Computed values

At the PET-OMat-S+D3(BJ) (machine-learned potential) level, Sr2HfZrO6 [P4/mmm] shows a mean atomic volume of 14.1 Å³ per atom.
At the GGA-PBEsol level, D03 Mn3Ga [Fm-3m] (using the Ru3Ga cell parameters) shows an electronic density of states near the Fermi level (within about 0.2 eV) of 1.086 states/eV per atom, an average band velocity magnitude at EF of 1.674 10⁵ m/s, a degree of spin polarisation around EF of 56.08 % and a largest single-site spin moment (m_max) of 2.800 μB. As measured, unstrained Mn3Ga (I4/mmm) has an ordered moment of 3 μB (powder, for Mn, neutron diffraction).
According to GGA-PBEsol, Ti3VO8 [C2/m] has a largest single-site spin moment (m_max) of 0.673 μB.
At the SevenNet-l3i5 (machine-learned potential) level, In6As2PSb3 [P31m] shows an E_form of -0.16 eV/atom.
At the optB88-vdW level, Li2NbBiO6 [R3] (+3% (0001) biaxial strain) shows an E_strain of 15.40 meV atom⁻¹ and an average of the two in-plane principal stresses (tension taken as positive) of 6.106 GPa.
At the GFN1-xTB (tight binding) level, SiGe [P3m1] shows a theoretical minimum vertical band gap of 0.706 eV.
According to HSE06@PBE, wurtzite CdS [P63mc] (at 3 GPa) has a theoretical bandgap of 2.13 eV. Experimentally, CdS (wurtzite, P63mc) at ambient pressure has a band gap of 2.5 eV (bulk).
According to GGA-PBEsol, SnSi3O8 [C2/m] has a directionally averaged hole effective mass (harmonic mean) of 1.314 m_e.
At the GFN1-xTB (tight binding) level, Al5P2As3 [Imm2] shows a modulus of rigidity (Hill average) of 32.24 GPa, a Hill Young's modulus EH of 83.56 GPa, a VRH Poisson's ratio of 0.296, a Vickers hardness (empirical model) of 4.869 GPa, a polycrystalline longitudinal sound velocity of 5.844 km/s and a vt (polycrystal) of 3.147 km/s.
At the GGA-PBE level, ZrFe4As2 [P42/mnm] shows an a of 7.026 angstrom and a c-axis length of 3.856 angstrom.
According to PBE+D3(BJ), NbWSe4 [C2/m] (ε_biax = +2% in the (100) plane, all other strains zero) (remark: doubtful) has an electronic density of states near the Fermi level (within about 0.4 eV) of 0.462 states/eV per atom.
According to PET-OMat-S+D3(BJ) (machine-learned potential), Sc2InAl2N5 [R-3m] has a modulus of rigidity (Hill average) of 146.4 GPa, a Hill Young's modulus EH of 356.5 GPa, an elastic stiffness constant C11 of 426.0 GPa, an elastic stiffness constant C12 of 129.1 GPa, an elastic stiffness constant C13 of 83.51 GPa and an elastic stiffness constant C33 of 448.8 GPa.
At the PET-MAD-S 1.6 (machine-learned potential) level, Ba2TiSnO6 [Amm2] shows a mean atomic volume of 13.6 Å³ per atom.
At the AM05 level, PbSi5Ge6 [P3m1] (uniaxial strain ε = +2% along [0001]) shows an electronic density of states near the Fermi level (within about 0.4 eV) of 0.136 states/eV per atom, an E_strain of 2.452 meV atom⁻¹ and a uniaxial stress σ (positive in tension) of 1.821 GPa.
At the r²SCAN level, CdScGaC2 [P-4m2] shows a mean atomic volume of 15.8 Å³ per atom.
At the LAK level, ThNi2Ge2 [I4/mmm] (remark: doubtful: it includes the strain energy of another functional's geometry) shows an E_form of -0.64 eV/atom.